Calculated properties

r2SCAN run on beta-molybdenum diboride in R3̄m finished: cell parameter a = 3.014 Å, cell parameter along the c axis = 20.86 Å [measured: a = 3.008, c = 20.886 Å (powder, 300 K, X-ray diffraction)]
PBEsol run on rhombohedral InZnF₆(112̄0) surface in R3̄, 13.2-Å-thick slab finished: density of states N(E) averaged over approximately E_F ± 0.2 eV = 1.032 states/eV per atom
OFR2 run on monoclinic AlGa₂AsSb₂ in Pm, substitutional silicon impurity at the gallium site (site 3 of 4), 1 out of 8 (remark: doubtful: it includes the strain energy of another functional's geometry) finished: substitutional energy = 1.30 eV
HISS run on RuTlTeO6 in P312, (11-20) surface, 5.3 Å film (remark: doubtful: it includes the strain energy of another functional's geometry) finished: surface energy γ = 0.90 J/m²
r2SCAN run on monoclinic Cd₃BeSeTe₃ in Cm finished: m_e* = 0.14 m₀
PBEsol run on monoclinic barium calcium tungstate(010) surface in C2/m, 8.8-Å-thick slab finished: calculated direct band gap = 2.524 eV [measured: bulk Ba2CaWO6 (I4/m): optical gap 3.6 eV (at room temperature, from the onset of optical absorption)]
HSE06 run on orthorhombic CrSeI in Pmmn, two-dimensional crystal, 2-layer finished: CBM depth below vacuum = 5.06 eV
TM run on monoclinic Pd₂Pt₃Fe₄(001) surface in C2/m, 15.3-Å-thick slab finished: density of states N(E) averaged over approximately E_F ± 0.2 eV = 0.771 states/eV per atom, spin polarisation in the vicinity of the Fermi level = -61.09 %, maximum local spin moment = 3.240 Bohr magnetons
optB86b-vdW run on triclinic Ga₂Rh₄Mg₅(001) surface in P1̄, 22.4-Å-thick slab finished: work function = 4.51 eV
vdW-DF-cx run on orthorhombic BiCuO₃(100) surface in Pnma, 6.6-Å-thick slab finished: density of states N(E) averaged over approximately E_F ± 0.2 eV = 0.564 states/eV per atom
r²SCAN+rVV10 run on monoclinic RuK₂O₂F₄ in C2/m, substitutional nitrogen impurity at the oxygen site, 1 out of 8 (remark: doubtful: differences from other cells or methods may come from unequal k-meshes, smearings or other settings) finished: maximum local spin moment = 0.422 Bohr magnetons
r²SCAN+SOC run on hexagonal Au₂Sb(112̄0) surface in P6₃/mmc, 4.2-Å-thick slab (remark: doubtful: it includes the strain energy of another functional's geometry) finished: surface energy γ = 0.45 J/m²
HSEsol run on Ba2IrBiO6 in P-1 (remark: doubtful) finished: magnetic moment per atom = 0.20 μ_B/atom
r²SCAN+rVV10 run on AgPS in Pnma, (100) surface, 11.8 Å film finished: calculated electronic band gap = 0.26 eV
r²SCAN+rVV10 run on monoclinic PtSn₂Hf₂Se₁₀ in Cm, two-dimensional crystal, 1-layer finished: formation energy from the elements = -0.79 eV per atom
r2SCAN run on rhombohedral KClF₂ in R3̄m, substitutional selenium impurity at the chlorine site, 1 out of 8 finished: cell parameter a = 4.313 Å, cell parameter along the c axis = 16.99 Å, avg. dopant–NN distance (2 neighbors) = 1.976 Å, lattice volume change on a per-atom basis = -0.224 %
PBEsol run on trigonal Al₃Ga₂RuSc₃ in P31m, neutral interstitial hydrogen, 27-atom simulation cell, with respect to the elemental phases (remark: doubtful: a label or description may not fit the structure that was computed) finished: ΔE_f = -0.43 eV
BLYP run on monoclinic MoTa₂ZrSiGe in C2 finished: density of states N(E) averaged over approximately E_F ± 0.4 eV = 0.716 states/eV per atom
PBEsol run on tetragonal SnAg₂Au in P4/mmm, substitutional cadmium impurity at the tin site, 1 out of 8 finished: density of states N(E) averaged over approximately E_F ± 0.4 eV = 0.301 states/eV per atom
PBEsol run on tetragonal Zn₄Ag₄Au₅(110) surface in I4/m, 14.2-Å-thick slab finished: surface energy γ = 1.16 J/m²
r²SCAN+rVV10 run on tetradymite-type Sb₂SeTe₂, substitutional indium impurity at the antimony site, 1 out of 14 (remark: doubtful: it includes the strain energy of another functional's geometry) finished: substitutional energy = -0.76 eV
PBEsol run on monoclinic Zn₂Pd₄PtRuSc₈ in C2/m finished: bulk modulus B_0 = 118 GPa
HISS run on Ba2Cu2HfS5 in C2/m, (010) surface, 3.9 Å film finished: calculated direct band gap = 3.276 eV
HISS run on rhombohedral Sn₄AgPd₂ in R3̄m (remark: doubtful) finished: density of states N(E) averaged over approximately E_F ± 0.2 eV = 0.309 states/eV per atom
r²SCAN+D3(BJ) run on tetragonal Pt₅Ru in P4/mmm finished: density of states N(E) averaged over approximately E_F ± 0.2 eV = 1.306 states/eV per atom
r2SCAN run on monoclinic InAgAu₂Y₃Mg₂ in Cm, substitutional platinum impurity at the gold site, 1 out of 6 finished: cell parameter a = 7.677 Å, b lattice parameter = 13.15 Å, cell parameter along the c axis = 4.045 Å, avg. dopant–NN distance (9 neighbors) = 2.967 Å, lattice volume change on a per-atom basis = -0.627 %
PBEsol run on α-triphosphorus pentanitride in C2/c, substitutional carbon impurity at the nitrogen site (site 2 of 3), 1 out of 20 finished: substitutional energy = 3.85 eV
PBEsol run on tetragonal Ga₂PBi(110) surface in I4̄2d, 4.2-Å-thick slab finished: calculated direct band gap = 1.423 eV
SevenNet-l3i5 (machine-learned potential) run on monoclinic Sc₅Y₃N₈ in Cm, neutral scandium vacancy defect (site 1 of 5), 32-atom simulation cell, with respect to the elemental phases finished: ΔE_f = 8.06 eV
PBEsol run on BaInAlTe4 in P4/nbm, (101) surface, 8.1 Å film finished: surface energy γ = 0.46 J/m²
r2SCAN run on hexagonal ZrHfN₂ in P6̄m2, substitutional sodium impurity at the hafnium site, 1 out of 9 finished: density of states N(E) averaged over approximately E_F ± 0.4 eV = 0.243 states/eV per atom
SG4 run on monoclinic Ba₄GeTeI₂ in P2/m finished: arithmetic mean of the Voigt and Reuss shear moduli = 11.75 GPa, polycrystalline Young's modulus (Hill) = 29.61 GPa, Poisson's ratio (Hill) = 0.260, longitudinal sound speed in the polycrystalline material = 2.712 km/s, polycrystalline shear wave velocity = 1.544 km/s, elastic Debye temperature θ_D = 146.7 K